Calculated properties

Hf2SnSSe5 (space group Cm) was studied in rVV10, where its atomic volume equals 26.0 Å³ per atom.
Pt5Sn (space group P-1) was studied in r2SCAN meta-GGA, where its atomic volume equals 16.0 Å³ per atom.
hcp Co (+2% uniaxial strain along [1-100]) was studied in DFT-LDA, where its atomic volume equals 10.2 Å³ per atom. When unstrained Co (P63/mmc) is measured, the volume is 11.07 Å³/atom (diffraction).
Within TM, AgTi (space group Pmma, no. 51) is found to have an atomic volume of 16.8 Å³ per atom. In the lab, AgTi (P4/mmm) shows a volume of 17.17 Å³/atom (diffraction).
PNO (space group I212121, no. 24) (+1% biaxial strain in the (010) plane) was studied in HSE06 hybrid DFT, where its atomic volume equals 12.9 Å³ per atom.
Within MS-B86bl, BiLu2SbO6 (space group R3, no. 146) (+0.5% biaxial strain in the (0001) plane) (remark: doubtful) is found to have an atomic volume of 17.5 Å³ per atom.
BiAuLaNa (space group F-43m, no. 216) was studied in r2SCAN meta-GGA, where its atomic volume equals 27.7 Å³ per atom.
Within DFT (PBEsol), PdCuSi2 (space group P4/mmm) is found to have an atomic volume of 13.2 Å³ per atom.
Within r2SCAN meta-GGA, Au4NaKRb2Se2S2 (space group Imm2, no. 44) is found to have an atomic volume of 29.7 Å³ per atom.
TiTaSi4 (space group F222, no. 22) was studied in optB88-vdW, where its atomic volume equals 14.6 Å³ per atom.
Within DFT-LDA, Ga2Se2Te (space group I41md, no. 109) is found to have an atomic volume of 27.4 Å³ per atom. Experiment gives it a volume of 28.26 Å³/atom (diffraction).
Within DFT-LDA, Al3PNSb (space group P3m1, no. 156) is found to have an atomic volume of 18.6 Å³ per atom.
Within r2SCAN meta-GGA, Nb2Ti2N3 (space group C2/m, no. 12) is found to have an atomic volume of 11.3 Å³ per atom.
TaCdN2 (space group I41/amd, no. 141) was studied in r2SCAN meta-GGA, where its atomic volume equals 11.9 Å³ per atom.
Within optB88-vdW, Y2ScSi6 (space group P6/mmm) is found to have an atomic volume of 18.5 Å³ per atom.
RhRu2 (space group R32, no. 155) was studied in rMS-RPBEl, where its atomic volume equals 13.5 Å³ per atom.